DFT (r2SCAN) run on Y₂Mg₂Ru (space group I4/mmm) finished: volume per atom = 23.7 A^3/atom
DFT (r2SCAN) run on hafnium germanate (space group I4₁/a) finished: volume per atom = 10.3 A^3/atom [experiment: volume 10.34 Å³/atom (diffraction)]